MS2 run on orthorhombic germanium(II) sulfide (space group Pnma), free-standing 2D crystal, 1-layer-thick film finished: VBM depth below vacuum = 5.3 eV; vs observed: GeS (orthorhombic (GeS-type, Pnma)): ionisation energy = 5.7 eV (photoemission)
DFT-r2SCAN run on uranium(IV) oxysulfide(1 0 0) surface (space group P4/nmm), t_film = 5.6 Å finished: VBM depth below vacuum = 4.6 eV
DFT-r2SCAN run on Co2NiAl5 (space group I4mm) finished: V/N = 12 Å³/atom
r²SCAN+rVV10 run on LiCrBr4 (space group P2/m), free-standing 2D crystal, 1-layer-thick film finished: mean distance to the closest neighbouring atom = 2.530 Å, thickness excluding van der Waals radii = 2.901 Å, a = 3.692 Å, b lattice parameter = 6.537 Å
HISS run on Cd3ZnS3Te (space group P3m1) finished: electron effective mass = 0.17 m_0
DFT-r2SCAN run on Y2Ir3Zn (space group R-3m), Mn at the Ir position (MnIr), 1 of 12 replaced finished: a = 5.493 Å, lattice parameter c = 12.31 Å, mean dopant-site bond length (CN = 12) = 2.902 Å, volumetric strain based on volume per atom = 0.320 %
DFT-HSE06 run on AuGeP2 (space group I-42d), neutral Ge on the P site (GeP), 32 atoms per supercell finished: density of states within about 0.4 eV of the Fermi energy = 0.327 states/eV per atom
DFT-PBEsol run on V2W2BC3 (space group Cm) finished: V/N = 9 Å³/atom
PBEsol+SOC run on V7Fe6(10-11) surface (space group R-3m), t_film = 4.0 Å (remark: doubtful) finished: specific surface energy = 3.4 J/m²
DFT-PBEsol run on LuSc3C2F4 (space group Cm) (remark: doubtful) finished: average high-frequency dielectric constant = 7.397, orientationally averaged refractive index in the long-wavelength limit = 2.720
DFT-HSE06 run on Ga8N2AsP3Sb2 (space group C2) finished: ΔEf = -0.3 eV per atom
rev-vdW-DF2 run on NbMo3S4Se4 (space group Pmm2), neutral Se on the Mo site (SeMo) (site 1 of 3), supercell size: 24 atoms, reference: pure elements (remark: doubtful: it includes the strain energy of another functional's geometry) finished: E_f = 5.4 eV